- Ir₂Nb₃B₄(170) (Immm, orthorhombic): DFT (r2SCAN) surface energy γ 2.50 J m-2
- Sc₁₂CsSe₁₅ (P6̄2m, hexagonal): DFT (r2SCAN) computed band gap Eg 0.00 eV
- BeGaAlSbAsTe (P3m1): r2SCAN+rVV10 bulk modulus B 63 GPa
- V₂Mg₃O₈ (R3̄m, rhombohedral): hybrid DFT (HSE06) net spin moment 0.00 μB per atom
- BaZn2B3As2N3 (P321): DFT (r2SCAN) net spin moment 0.00 μB per atom
- Mg₃SiTe (P6₃mc, hexagonal): an optimally tuned hybrid (PBE-based) tuned short-range exact-exchange admixture 23.5 %, position variance ⟨r²⟩ − ⟨r⟩² of the tuning Wannier function 4.25 Å²
- Cd₈K₁₆Te₁₅ (C2, monoclinic): r2SCAN+rVV10 net spin moment 0.00 μB per atom
- Ti₂CO (Fd3̄m, cubic): DFT (r2SCAN) shear modulus 153 GPa, Young's modulus 379 GPa
- LaCoO3 (Pnma), ion: O, by: vacancy, directions: 3: r2SCAN+U (on a learned potential's structures, which DFT didn't relax again where its forces were small, with any size correction from that potential's own relaxations) (remark: here with no correction for the supercell's size) Em (O vacancy, 3D) 0.28 eV
- SnZrCs₂Te₄(111) (P2/m, monoclinic): r2SCAN+rVV10 surface energy γ 0.25 J m-2
- Ba2ZrTaO6 (Fm-3m), (210) surface: DFT (r2SCAN) WF 1.57 eV
- CuNiH (P4/nmm, tetragonal): DFT (r2SCAN) crystal density 8.54 g/cm^3, energy relative to competing phases 3 meV atom⁻¹, cohesive energy Ec 3.63 eV per atom, total density of states (TDOS) at EF 0.29 per eV per atom
- Co₅Eu(101̄0) (P6/mmm, hexagonal): RPBE (remark: on the EuCo side of (10−10), next to Co and Eu) Ea(N₂(g) dissociative adsorption, RPBE) 0.80 eV, activation barrier Ea for N₂(ads) dissociation calculated with the RPBE functional 1.74 eV, RPBE transition-state energy for N₂ dissociation 0.80 eV, final-state energy EFS for N₂ dissociation (adjacent fragments, RPBE) -0.67 eV
- Ir₂CaSi₂(105) (I4/mmm, tetragonal): DFT (r2SCAN) WF 3.51 eV
- PbO (P4/ncc, tetragonal): HSE06+D3 enthalpy of formation -1.00 eV per atom [lab value: PbO (phase not stated): formation enthalpy = -217.32 kJ/mol, or -1.1262 eV/atom (298.15 K)]
- PmTl₃Cl₆(102̄) (P2₁/c, monoclinic): r2SCAN+rVV10 surface energy γ 0.23 J m-2
- Mn₂MgSi₄O₁₂ (P1̄, triclinic): r2SCAN+U+rVV10 bulk modulus B 66 GPa
- Mo₆Zn₇Ca₅O₃₀ (P1, triclinic): hybrid DFT (HSE06) computed band gap Eg 3.71 eV
- Sc₂CuLiSe₄ (Pm, monoclinic): hybrid DFT (HSE06) computed band gap Eg 1.79 eV
- ZnSe₂O₅ (Pbcn, orthorhombic), As_Se center: derived from HSE06, and from the study of a defect (r2SCAN+rVV10, against HSE06's band edges, with one trapped carrier's self-interaction removed) energy separation between the dopant's acceptor level and the closer band edge 1.59 eV
- W2Te3Se (P3m1): r2SCAN+rVV10 bulk modulus B 43 GPa
- Ca2BiO2(AsO4) (Cmc21): DFT (r2SCAN) net spin moment 0.00 μB per atom
- Ca2MgMoO6 (R3), (10-14) surface: DFT (r2SCAN) surface energy γ 1.26 J m-2
- ordered Ga₀.₂Al₀.₈Sb (Cmc2₁, orthorhombic): r2SCAN+rVV10 bulk modulus B 57 GPa
- GeS (P2₁/c, monoclinic): r2SCAN+rVV10 atomic volume 21.6 Å3/atom [lab value: GeS (Pnma): volume = 20.48 Å³/atom (diffraction)]
- Ga2SiSe (I-42d): hybrid DFT (HSE06) net spin moment 0.00 μB per atom
- WTi₃C₄ (P6₃/mmc, hexagonal): DFT (r2SCAN) shear modulus 218 GPa, Young's modulus 526 GPa
- antiperovskite AlTi₃N: DFT (r2SCAN) enthalpy of formation -1.03 eV per atom
- K2PbSnBr2Cl4 (P21/c): r2SCAN+rVV10 atomic volume 31.4 Å3/atom
- VAcO₄ (P2₁/c, monoclinic), Si_V center: r2SCAN, against HSE06's band edges acceptor ionization energy ΔEA from the valence band edge 1.69 eV, deepest defect transition level, from the nearer of the VBM and CBM 1.69 eV
- Pb2Ac2O7 (Imma), (110) surface: r2SCAN+rVV10 electron affinity χ from a semilocal functional 5.12 eV, ionization energy (IE) calculated with a semilocal XC functional 5.88 eV
- WCu₃AsSe₃ (I4̄3m, cubic), spin-restricted: DFT (r2SCAN) atomic volume 21.9 Å3/atom